Q: What does r2SCAN give for Pd<sub>3</sub>S<sub>2</sub> (palladium sulfide) (space group R32, No. 155)?
A: The atomic volume is 17.2 Å3/atom.

Q: What does MACE-MPA-0 (machine-learned potential) give for In3N2P (space group Imm2)?
A: The atomic volume is 18.7 Å3/atom.

Q: What does r2SCAN give for Nb<sub>2</sub>MoWB<sub>2</sub> (niobium molybdenum tungsten boride) (space group Pm, No. 6)?
A: The atomic volume is 12.9 Å3/atom.

When Ga (Cmcm) is measured, the volume is 18.68 Å³/atom (257 K, diffraction).
Q: What does PBEsol give for Ga-III?
A: The atomic volume is 17.7 Å3/atom.

Q: What does r2SCAN give for SrLaAgSe<sub>3</sub> (strontium lanthanum silver selenide) (space group P2<sub>1</sub>/m, No. 11)?
A: The atomic volume is 28.3 Å3/atom.

Task: estimate the PBEsol result for LaNi4Ge2 (space group I4/mcm).
Answer: atomic volume 14.4 Å3/atom

Q: What does PBEsol give for the Li-Ni-Ag compound Li<sub>6</sub>Ni<sub>2</sub>Ag (space group C2/m, No. 12)?
A: The atomic volume is 13.4 Å3/atom.

Task: estimate the PBEsol result for Al<sub>3</sub>As<sub>3</sub>InSb (space group Cm, No. 8).
Answer: atomic volume 25.7 Å3/atom

Q: What does PBEsol give for Co3PdNi (space group Cmcm)?
A: The atomic volume is 11.4 Å3/atom.

Task: estimate the r2SCAN result for Ba2AuO4 (space group I4/mmm).
Answer: atomic volume 16.4 Å3/atom

Q: What does MACE-MPA-0 (machine-learned potential) give for the Ta-Ru-Fe compound Ta<sub>2</sub>RuFe<sub>3</sub> (space group P6<sub>3</sub>/mmc, No. 194)?
A: The atomic volume is 13.8 Å3/atom.

Task: estimate the PET-OMat-S (machine-learned potential) result for the Fe-Pt-Co-Pd compound Fe<sub>8</sub>Pt<sub>6</sub>CoPd (space group P-1, No. 2).
Answer: atomic volume 13.7 Å3/atom

Q: What does r2SCAN give for the V-Co-Pd compound V<sub>12</sub>Co<sub>3</sub>Pd (space group Fm-3, No. 202)?
A: The atomic volume is 12.7 Å3/atom.

Q: What does PET-OMAD-S (machine-learned potential) give for Hf5TaC6 (space group C2/m)?
A: The atomic volume is 12.0 Å3/atom.

Task: estimate the r2SCAN result for Ag<sub>3</sub>Al<sub>2</sub>Ba<sub>3</sub>CdGe<sub>6</sub> (space group F222, No. 22).
Answer: atomic volume 23.0 Å3/atom

Task: estimate the r2SCAN-L result for the Ti-W compound Ti<sub>5</sub>W (space group Cmmm, No. 65).
Answer: atomic volume 17.0 Å3/atom